Within PBEsol, B2 cesium iodide is found to have a directional harmonic mean hole mass ⟨1/m_h*⟩⁻¹ of 0.856 mₑ, a Hill shear modulus of 7.89 GPa, a Hill-averaged Young's modulus of 19.62 GPa, an elastic stiffness coefficient c11 of 24.84 GPa and an elastic stiffness coefficient c12 of 6.74 GPa. In experiments on CsI (Pm-3m), the shear modulus is 7.37 GPa (CsCl type, 286 K, Hill average of single-crystal elastic constants, ultrasonic pulse), the Young's modulus is 18 GPa, the C11 is 24.5 GPa (single crystal, 293 K, ultrasonic) and the C12 is 6.61 GPa (CsCl type, single crystal, 298 K, adiabatic).
Within PBEsol, caesium dichloroiodide (space group R-3m) is found to have a directional harmonic mean hole mass ⟨1/m_h*⟩⁻¹ of 1.314 mₑ.
zinc-blende GaAs (space group F-43m) was studied in rVV10 (remark: doubtful: the gap is so narrow that the bands may be inverted), where its directional harmonic mean hole mass ⟨1/m_h*⟩⁻¹ equals 0.039 mₑ. As measured, it has a hole mass of 0.5 m_e (averaged).
K4BrCl3 (space group Pm-3m) was studied in r2SCAN+D3(BJ), where its directional harmonic mean hole mass ⟨1/m_h*⟩⁻¹ equals 1.576 mₑ.
zinc-blende AlP (space group F-43m) (+3% biaxial strain in the (001) plane) was studied in PBE, where its directional harmonic mean hole mass ⟨1/m_h*⟩⁻¹ equals 0.328 mₑ, its E_strained − E_unstrained equals 14.03 meV per atom and its direction-averaged in-plane stress σ_ip (positive for tension) equals 3.482 GPa.
zinc-blende ZnS (space group F-43m) (at 4.5 GPa) was studied in PW91, where its directional harmonic mean hole mass ⟨1/m_h*⟩⁻¹ equals 0.373 mₑ. Experimentally, ZnS (zincblende, F-43m) at ambient pressure has a hole mass of 0.59 m_e (300 K).
Within GLLB-SC, barium fluoride (space group Fm-3m) (cell parameters taken from PbF2) (remark: doubtful) is found to have a directional harmonic mean hole mass ⟨1/m_h*⟩⁻¹ of 3.489 mₑ.
Within LDA, wurtzite indium(III) phosphide is found to have a directional harmonic mean hole mass ⟨1/m_h*⟩⁻¹ of 0.147 mₑ. As measured, InP (P63mc) has a hole mass of 0.81 m_e (nanostructure, along c, magneto-photoluminescence up to 29 T).
Within PBE, ordered Sn0.5Si0.5O2 (space group I-4) (cell parameters taken from GeSiO4) (remark: doubtful) is found to have a directional harmonic mean hole mass ⟨1/m_h*⟩⁻¹ of 3.563 mₑ.
Within PW91, TiSiC2 (space group R3m) is found to have a directional harmonic mean hole mass ⟨1/m_h*⟩⁻¹ of 1.373 mₑ.
LiBePS4 (space group I-4) was studied in r2SCAN+D4, where its directional harmonic mean hole mass ⟨1/m_h*⟩⁻¹ equals 1.164 mₑ.
3C-silicon carbide (space group F-43m) was studied in PBE, where its directional harmonic mean hole mass ⟨1/m_h*⟩⁻¹ equals 0.501 mₑ. In experiments on it, the hole mass is 0.45 m_e (3C).
Within PW91, perovskite potassium magnesium trifluoride (external pressure of 3 GPa) (remark: doubtful) is found to have a directional harmonic mean hole mass ⟨1/m_h*⟩⁻¹ of 2.431 mₑ.
Within PBEsol, aurous sulfide (space group Pn-3m) (external pressure of 4 GPa) is found to have a directional harmonic mean hole mass ⟨1/m_h*⟩⁻¹ of 0.343 mₑ.
wurtzite SiGe (space group P63mc) (-1.6% biaxial strain in the (0001) plane) was studied in PBEsol (remark: doubtful: the gap is so narrow that the bands may be inverted), where its directional harmonic mean hole mass ⟨1/m_h*⟩⁻¹ equals 0.183 mₑ.
Within WC, Al3PAs2 (space group P3m1) (+2% (10-10) biaxial strain, out-of-plane dimension fixed) is found to have a directional harmonic mean hole mass ⟨1/m_h*⟩⁻¹ of 0.265 mₑ.
germanium carbide (space group R-3m) was studied in PBEsol, where its directional harmonic mean hole mass ⟨1/m_h*⟩⁻¹ equals 0.308 mₑ, its Hill shear modulus equals 133.7 GPa, its Hill-averaged Young's modulus equals 315.2 GPa, its elastic stiffness coefficient c11 equals 383.3 GPa and its elastic stiffness coefficient c12 equals 69.95 GPa.
Within PBEsol, cubic calcium fluoride (biaxially strained by -3% in the (001) plane) is found to have a directional harmonic mean hole mass ⟨1/m_h*⟩⁻¹ of 1.812 mₑ, an E_strained − E_unstrained of 15.98 meV per atom and a direction-averaged in-plane stress σ_ip (positive for tension) of -6.100 GPa.
Within TASK, HfSiC2 (space group P3m1) (biaxially strained by +0.8% in the (0001) plane) is found to have a directional harmonic mean hole mass ⟨1/m_h*⟩⁻¹ of 1.584 mₑ.
Cd2ZnSe3 (space group I-4m2) was studied in LDA, where its directional harmonic mean hole mass ⟨1/m_h*⟩⁻¹ equals 0.145 mₑ.
NaN3 (space group R-3m) was studied in PBEsol, where its directional harmonic mean hole mass ⟨1/m_h*⟩⁻¹ equals 2.232 mₑ, its elastic stiffness coefficient c11 equals 34.92 GPa, its elastic stiffness coefficient c12 equals 12.72 GPa, its elastic stiffness coefficient c13 equals 20.43 GPa and its elastic stiffness coefficient c33 equals 95.08 GPa.
sphalerite-type cadmium telluride (biaxially strained by -1.5% in the (110) plane) was studied in AM05+SOC, where its directional harmonic mean hole mass ⟨1/m_h*⟩⁻¹ equals 0.097 mₑ, its E_strained − E_unstrained equals 3.240 meV per atom and its direction-averaged in-plane stress σ_ip (positive for tension) equals -0.975 GPa. As measured, unstrained CdTe (F-43m) has a hole mass of 0.72 m_e.
cubic lithium antimonide (shear strain of +3.6% between the [001] and [110] directions) was studied in PBEsol+D3, where its directional harmonic mean hole mass ⟨1/m_h*⟩⁻¹ equals 0.268 mₑ.
cubic gallium(III) phosphide was studied in LDA, where its directional harmonic mean hole mass ⟨1/m_h*⟩⁻¹ equals 0.191 mₑ. Measurements on it find a hole mass of 0.6 m_e (cubic).